DFT results

HSE06@PBE gives a neutral Te interstitial in ZnCdTe2 [I-42d] (32-atom cell) a computed largest energy gap near the Fermi level of 1.781 eV and a computed HOMO-LUMO gap of 1.781 eV. DFT (PBEsol) predicts that tetragonal ZnNaAs [P4/nmm] (+2.25% biaxial strain in the (001) plane) has a computed largest energy gap near the Fermi level of 0.311 eV and a computed HOMO-LUMO gap of 0.311 eV. HSE06@PBE predicts that monoclinic SnGeSiN4 [Cm] has a computed largest energy gap near the Fermi level of 2.135 eV and a computed HOMO-LUMO gap of 2.135 eV. DFT (PBE) predicts that trigonal ordered In0.5Ga0.5P [P3m1] has a computed largest energy gap near the Fermi level of 0.574 eV and a computed HOMO-LUMO gap of 0.574 eV. As measured, In0.5Ga0.5P (alloy, F-43m) has a band gap of 1.9 eV (295 K). HSE06@PBE predicts that tetragonal ordered ZrGe0.5Si0.5O4 [I-4] has a computed largest energy gap near the Fermi level of 6.168 eV and a computed HOMO-LUMO gap of 6.168 eV. revPBE predicts that hexagonal AgScO2 [P63/mmc] has a computed largest energy gap near the Fermi level of 2.208 eV and a computed HOMO-LUMO gap of 2.208 eV. When AgScO2 (R-3m) is measured, the optical gap is 3.8 eV (powder, diffuse reflectance). hybrid DFT (HSE06) gives rhombohedral Ga4Sc12CN15 [R3m] (remark: doubtful) a computed largest energy gap near the Fermi level of 0.562 eV. PW91 predicts that a neutral H interstitial in PbMg2S3O12 [P63/m] (36-atom cell) has a computed largest energy gap near the Fermi level of 3.215 eV and a computed HOMO-LUMO gap of 3.215 eV. HSE06@PBE gives a neutral magnesium-on-zinc antisite defect in cubic ordered Mg0.25Zn0.75O [P-43m] (supercell of 32 atoms) a computed largest energy gap near the Fermi level of 3.115 eV and a computed HOMO-LUMO gap of 3.115 eV. In experiments on Mg0.25Zn0.75O (alloy, wurtzite, P63mc), the band gap is 3.8 eV (film, 300 K, optical absorption). DFT (PBEsol) predicts that a gallium dopant on a silicon site in monoclinic ScLuSi2O7 [C2] (1 in every 8 substituted) has a computed largest energy gap near the Fermi level of 4.700 eV and a computed HOMO-LUMO gap of 0.000 eV. DFT (PBE) gives rhombohedral CrAuO2 [R-3m] a computed largest energy gap near the Fermi level of 0.674 eV and a computed HOMO-LUMO gap of 0.674 eV. SCAN predicts that willemite-II Si3N4 has a computed largest energy gap near the Fermi level of 4.649 eV and a computed HOMO-LUMO gap of 4.649 eV. When Si3N4 (amorphous) is measured, the band gap is 5.0 eV (298 K). mBJ predicts that a strontium dopant on a calcium site in monoclinic MgCaC2N4 [C2/m] (1 in every 4 substituted) has a computed largest energy gap near the Fermi level of 5.065 eV and a computed HOMO-LUMO gap of 5.065 eV. hybrid DFT (HSE06) gives a neutral aluminum vacancy (6-fold site) in mullite-type Al4Bi2O9 (supercell of 30 atoms) a computed largest energy gap near the Fermi level of 2.100 eV, a computed HOMO-LUMO gap of 0.000 eV, a total magnetization of the cell of 3 μ_B and a largest atomic spin magnetic moment of 0.551 μ_B. HSEsol gives a neutral silicon vacancy (site 2 of 2) in tetragonal ordered Hf0.5Zr0.5SiO4 [I-4m2] (supercell of 36 atoms) a computed largest energy gap near the Fermi level of 3.522 eV, a computed HOMO-LUMO gap of 0.283 eV, a total magnetization of the cell of 4 μ_B and a largest atomic spin magnetic moment of 0.873 μ_B. optB88-vdW predicts that Hf2SnSiO8 [I-4m2] has a computed largest energy gap near the Fermi level of 3.549 eV and a computed HOMO-LUMO gap of 3.549 eV. hybrid DFT (HSE06) predicts that a neutral P-on-As antisite in Al6P5As [P-4m2] (48-atom cell) has a computed largest energy gap near the Fermi level of 2.152 eV and a computed HOMO-LUMO gap of 2.152 eV. HSE06@PBE predicts that a hydrogen dopant on a fluorine site (next to 3 Sn and 1 Sr) in rhombohedral SnSrF4 [R-3m] (1 in every 16 substituted) has a computed largest energy gap near the Fermi level of 3.579 eV and a computed HOMO-LUMO gap of 3.579 eV. HSE06@PBE predicts that a tin dopant on a magnesium site in MgSiO3 ilmenite (1 in every 14 substituted) has a computed largest energy gap near the Fermi level of 4.617 eV and a computed HOMO-LUMO gap of 4.617 eV. Experimentally, undoped MgSiO3 (enstatite, Pbca) has a band gap of 8.8 eV (300 K, normal-incidence specular reflectance). RPBE gives a chlorine dopant on a selenium site in tetragonal Cr2CdSe4 [I41/amd] (1 in every 16 substituted) (remark: doubtful: the moment doesn't fit the electron count, so bands are partly filled on this k-mesh) a computed largest energy gap near the Fermi level of 0.481 eV and a computed HOMO-LUMO gap of 0.000 eV. Experimentally, undoped Cr2CdSe4 (spinel, Fd-3m) has a band gap of 1.3 eV (298 K, approximate). DFT (PBE) predicts that hexagonal SnC [P63mc] has a computed largest energy gap near the Fermi level of 0.708 eV and a computed HOMO-LUMO gap of 0.708 eV. DFT (PBE) predicts that an aluminum dopant on a zinc site (site 3 of 4) in rhombohedral Zn2MgS3 [R3m] (1 in every 16 substituted) has a computed largest energy gap near the Fermi level of 1.992 eV and a computed HOMO-LUMO gap of 0.000 eV. DFT (PBE) predicts that GeSi5N8 [Pm] has a computed largest energy gap near the Fermi level of 4.147 eV and a computed HOMO-LUMO gap of 4.147 eV. DFT (PBEsol) predicts that an arsenic dopant on a selenium site (site 2 of 4) in trigonal ordered W0.5Mo0.5Se2 [P-3m1] (x_As = 4.17%) (remark: doubtful) has a computed largest energy gap near the Fermi level of 0.490 eV. Measurements on W0.5Mo0.5Se2 (monolayer, P63/mmc) find an optical gap of 1.57 eV (monolayer, 300 K, photoluminescence).